{"formula": "Ag2ZnIn", "sg": "R3m, No. 160", "xc": "HSEsol", "density of states within about 0.2 eV of the Fermi energy [states/eV per atom]": 0.251, "average Fermi velocity [10⁵ m/s]": 13.01}
{"formula": "FePd", "sg": "Fddd, No. 70", "xc": "r2SCAN", "remark": "doubtful: the result may have an error that comes from the set-up or the analysis", "max. Γ phonon freq. (computed cell) [cm⁻¹]": 219.7}
{"formula": "MgCd2S2Se", "sg": "I-4m2, No. 119", "case": "ε_biax = +2.4% in the (001) plane", "xc": "PET-MAD-S 1.6 (machine-learned potential)", "average lattice thermal conductivity at 300 K [W m⁻¹ K⁻¹]": 7.546, "lattice thermal conductivity perpendicular to the c axis at 300 K [W m⁻¹ K⁻¹]": 8.465, "average lattice thermal conductivity of the isotopically pure crystal at 300 K [W m⁻¹ K⁻¹]": 7.746}
{"formula": "Rh3Pt6ZnCd2", "sg": "C2/m", "xc": "MACE-MPA-0 (machine-learned potential)", "mean atomic volume [Å^3/atom]": 15.5}
{"formula": "AgPt2Zn", "sg": "I-4m2", "xc": "HSE03", "density of states within about 0.2 eV of the Fermi energy [states/eV per atom]": 0.384, "average Fermi velocity [10⁵ m/s]": 6.726}
{"formula": "GaN", "sg": "P4_2/mnm, No. 136", "xc": "PBEsol", "mean atomic volume [Å^3/atom]": 11.9, "experiment": "GaN (P63mc): volume = 11.52 Å³/atom (diffraction)"}
{"formula": "MnP-type ZrTe", "sg": "Pnma, No. 62", "xc": "r2SCAN", "density of states within about 0.4 eV of the Fermi energy [states/eV per atom]": 0.443}
{"formula": "Lu2B2O4SeS", "sg": "Cm, No. 8", "xc": "PBEsol", "remark": "without LO-TO splitting", "highest optical phonon frequency at Γ [cm⁻¹]": 1487}